DFT results

When tetragonal Co3Ni in #123 is calculated with GGA-PBEsol, the electronic density of states near the Fermi level (within about 0.2 eV) is 1.087 states/eV per atom, the average band velocity magnitude at EF is 3.060 10⁵ m/s, the electron spin polarization in an energy window around EF is -72.10 %, the G_VRH is 112.0 GPa, the VRH Young's modulus is 290.5 GPa and the c11 is 430.4 GPa.
When the (001) monoclinic CoPtAl2 surface in #4 (4.7 Å thick) is calculated with GGA-PBEsol, the mean NN distance is 2.402 Å, the film thickness (nucleus to nucleus) is 2.971 Å and the shortest interatomic distance d_min is 2.394 Å.
We ran LAK on a neutral Mg vacancy in ilmenite-type MgGeO3 in R-3 (40-atom cell, from the pure elements) (remark: doubtful: it includes the strain energy of another functional's geometry) and found that its energy of formation is 9.78 eV.
We ran GGA-PBEsol on monoclinic FeTi2S2Se2 in #12 and found that its cell volume per atom is 15.7 Å³/atom.
We ran LDA on the (11-20) hexagonal TaPbSe2 surface in #187 (7.0 Å thick) and found that its calculated band gap is 0.00 eV. Experiment gives bulk TaPbSe2 (P-6m2) a band gap of 0 eV (a metal, no gap).
When a sheet of 3R-MoS2 in R3m (1 layer) is calculated with HSE06@PBE, the ionization energy is 6.14 eV. Measurements on MoS2 (2H monolayer, P63/mmc) find an ionisation energy of 6.02 eV (monolayer, UPS).
We ran GGA-PBE on the (11-20) surface of GaAl2AsSb2 in P3m1 (6.4 Å film) and found that its surface energy σ is 0.54 J/m².
We ran MACE-MPA-0 (machine-learned potential) on a neutral missing copper atom (next to 5 Ag, 2 Co and 5 Cu) in monoclinic CoAg2Cu in #8 (24-atom simulation cell, with respect to the elemental phases) and found that its energy of formation is 0.83 eV.
We ran RPBE on monoclinic SnSiGe4N8 in #12 and found that its calculated band gap is 1.53 eV.
When the (001) surface plane of low cristobalite (silicon dioxide) (8.8 Å thick) is calculated with GGA-PBEsol, the electron affinity χ is 4.45 eV. In experiments on SiO2 (amorphous), the electron affinity is 0.9 eV (300 K, approximate).
We ran PBEsol+D3 on a sheet of Janus SnSSe (3-layer stack) (remark: doubtful) and found that its electron affinity χ is 6.16 eV.
When the (11-20) surface of CaAl2PbSi in P3m1 (6.5 Å film) is calculated with revPBE (remark: doubtful: it includes the strain energy of another functional's geometry), the surface energy σ is 0.54 J/m².
We ran rVV10 on orthorhombic stannous oxide (SnO) in #31 (+2.4% biaxial strain in the (010) plane) and found that its cell length a is 3.491 Å, its lattice parameter b is 5.811 Å and its unit-cell parameter c is 4.021 Å.
When a (100) film of AgCu2Sn (about 9 Å thick (on the ordered crystal's own axes)) is calculated with GGA-PBEsol, the cell length a is 5.030 Å, the lattice parameter b is 5.503 Å, the mean NN distance is 2.645 Å and the thickness d from the bottommost to the topmost atom is 6.924 Å.
When TlSe-type InTlTe2 in #140 is calculated with GGA-PBEsol, the cell volume per atom is 29.3 Å³/atom. As measured, it has a volume of 32.38 Å³/atom (diffraction).
When trigonal InGaAlP3 in #156 is calculated with r²SCAN, the me* is 0.14 m_e.